[SCAN] C14H8Fe2N6O4S4 (#2): maximum site-projected spin moment = 2.692 Bohr magnetons
[DFT-PBEsol] CsYMnCl6 (P312): maximum site-projected spin moment = 4.326 Bohr magnetons
[HSE03] Cr2MoMnO8 (Cm): maximum site-projected spin moment = 3.407 Bohr magnetons
[DFT (LDA)] CrNiF6 (R-3), -3% biaxial strain in the (0001) plane, other dimensions held (remark: doubtful: the run may have ended in a false, metastable or unconverged electronic or spin state): maximum site-projected spin moment = 0.000 Bohr magnetons
[hybrid DFT (HSE06)] K2MnCl4Br2 (#139): maximum site-projected spin moment = 3.126 Bohr magnetons
[DFT (r2SCAN)] magnesium chromium chloride MgCr2Cl6 (#12): maximum site-projected spin moment = 3.584 Bohr magnetons
[DFT (r2SCAN)] copper nickel vanadium oxide CuNiV2O7 (#5): maximum site-projected spin moment = 1.660 Bohr magnetons
[rMGGAC] NaFeO6I (P312), at 5 GPa: maximum site-projected spin moment = 1.790 Bohr magnetons, median photon energy of the optical transitions = 5.258 eV
[DFT (LDA)] MnZn3Te2Se2 (Cmm2), on the lattice of MnNi3Te2Se2: maximum site-projected spin moment = 4.130 Bohr magnetons
[GAM] potassium osmium bromide KOsBr6 (#166), at 1 GPa: maximum site-projected spin moment = 1.935 Bohr magnetons
[WC] HgCoC4N4Se4 (#82), +1.6% biaxial strain in the (001) plane: maximum site-projected spin moment = 2.400 Bohr magnetons
[rVV10] chromium chloride CrCl2 (#36) (remark: not the ground state; doubtful: two programs disagree under rVV10): maximum site-projected spin moment = 3.529 Bohr magnetons; vs lab value: CrCl2 (distorted rutile, Pnnm): ordered moment = 3.86 μB (for Cr)
[HISS] zirconium vanadium sulfide ZrVS4 (#164): maximum site-projected spin moment = 1.127 Bohr magnetons
[hybrid DFT (HSE06)] chromium hafnium fluoride CrHfF6 (#139), at 3 GPa: maximum site-projected spin moment = 3.095 Bohr magnetons
[hybrid DFT (HSE06)] rubidium rhodium oxide Rb3RhO4 (#139), -3% uniaxial strain along [100]: maximum site-projected spin moment = 0.920 Bohr magnetons
[M06-SX] TiBrI2 (#40), +3% uniaxial strain along [010], other dimensions held: maximum site-projected spin moment = 0.955 Bohr magnetons
[hybrid DFT (HSE06)] lithium chromium hydride Li3CrH6 (#12): maximum site-projected spin moment = 2.970 Bohr magnetons
[LAK] HgMn6Se7 (I-4m2): maximum site-projected spin moment = 4.501 Bohr magnetons
[HLE16] Mg5Ni3O8 (R-3m), spins parallel: maximum site-projected spin moment = 1.449 Bohr magnetons
[DFT (LDA)] vanadium chloride VCl3, free-standing 2D crystal, on the lattice of TiCl3: maximum site-projected spin moment = 1.785 Bohr magnetons
[hybrid DFT (HSE06)] indium lead iron chloride In2PbFeCl6 (#148), -2.4% uniaxial strain along [11-20]: maximum site-projected spin moment = 3.618 Bohr magnetons
[PBE+U] Co3BSbO7 (#8): maximum site-projected spin moment = 2.720 Bohr magnetons
[rMS-RPBEl] zinc manganese titanium oxide ZnMn2TiO6 (#146), +0.75% biaxial strain in the (0001) plane: maximum site-projected spin moment = 4.401 Bohr magnetons
[hybrid DFT (HSE06)] RhAgP2O8 (#12), +3% biaxial strain in the (001) plane, other dimensions held: maximum site-projected spin moment = 0.637 Bohr magnetons
[HLE16] KRbU2O6 (Fm-3m), +3% uniaxial strain along [111]: maximum site-projected spin moment = 1.421 Bohr magnetons, median photon energy of the optical transitions = 4.144 eV
[DFT (r2SCAN)] BaRuO4 (I41/a), on the lattice of CaRuO4: maximum site-projected spin moment = 1.085 Bohr magnetons
[DFT (LDA)] Ni2SiO4 (Fd-3m): maximum site-projected spin moment = 1.532 Bohr magnetons; vs lab value: Ni2SiO4 (Pnma): ordered moment = 2.03 μB (for Ni, 2 K, neutron powder diffraction)
[WC] perovskite KNiF3, +1.5% biaxial strain in the (001) plane: maximum site-projected spin moment = 1.565 Bohr magnetons; vs lab value: unstrained KNiF3 (perovskite, Pm-3m): ordered moment = 1.9 μB (for Ni, neutron diffraction)
[DFT (r2SCAN)] samarium tantalum oxide Sm6TaO12 (#148): maximum site-projected spin moment = 4.760 Bohr magnetons
[vdW-DF2] NdNi4Cu intermetallic (#65): maximum site-projected spin moment = 2.940 Bohr magnetons
[r²SCAN+rVV10] barium iridium platinum oxide BaIrPtO6 (#149), +0.5% biaxial strain in the (0001) plane: maximum site-projected spin moment = 1.375 Bohr magnetons
[ωB97X] cesium lithium chromium hydride Cs2LiCrH6 (#164), spins alternating (10-10) planes: maximum site-projected spin moment = 2.945 Bohr magnetons